Formula & Space group & measured & Method & Cell volume per atom [Å^3/atom] \\
\hline
tetragonal CaPt$_2$GeSi & #129 & - & r²SCAN & 18 \\
CoNiB2 & Amm2 & - & r²SCAN & 8 \\
orthorhombic calcium palladium phosphide (Ca$_2$Pd$_2$P) & #71 & - & r²SCAN & 20 \\
SrNi6Ga12 & R-3m & - & r²SCAN & 15 \\
orthorhombic zirconium platinum silicide (ZrPtSi$_2$) & #63 & - & r²SCAN & 16 \\
orthorhombic vanadium gallium antimonide (V$_6$GaSb) & #38 & - & r²SCAN & 14 \\
tetragonal intermetallic CaAuAl$_6$ & #123 & - & r²SCAN & 20 \\
CrNi3Sb4 & P-3m1 & - & r²SCAN & 18 \\
Lu5Ge3O & I4/mcm & - & r²SCAN & 21 \\
Pr3Si6N11 & P4bm & volume = 12.35 Å³/atom (diffraction) & r²SCAN & 12 \\
CsCl-type ScSb & - & ScSb (Fm-3m): volume = 25.14 Å³/atom (diffraction) & r²SCAN & 24 \\
monoclinic ruthenium silicide (Ru$_2$Si) & #12 & - & r²SCAN & 13 \\
Ba8Pd5Ag & I-4 & - & r²SCAN & 35 \\
trigonal KAgTeBr$_6$ & #149 & - & r2SCAN+rVV10 & 34 \\
Pt12In3Ga & P4/mmm & - & r²SCAN & 16 \\
orthorhombic vanadium ruthenium germanide (V$_2$Ru$_3$Ge) & #65 & - & r²SCAN & 13 \\
tetragonal intermetallic ScHfPd$_2$ & #123 & - & r²SCAN & 18 \\
tetragonal strontium silver aluminum germanide (SrAgAlGe$_2$) & #119 & - & r²SCAN & 21 \\
orthorhombic intermetallic Pt$_5$GaAl$_2$ & #55 & - & r²SCAN & 15 \\
tetragonal TaI$_2$Br$_5$ & #107 & - & r2SCAN+rVV10 & 38 \\
monoclinic C$_9$H$_7$NS$_2$ & #14 & volume = 11.28 Å³/atom (295 K, diffraction) & r2SCAN+rVV10 & 11 \\
orthorhombic intermetallic Mg$_5$Rh$_6$Bi & #65 & - & r²SCAN & 15 \\
tetragonal manganese gold protactinium oxide (MnAuPaO$_6$) & #102 & - & r2SCAN+U & 13 \\
monoclinic yttrium nickel boride (Y$_2$Ni$_5$B$_4$) & #12 & - & r²SCAN & 12 \\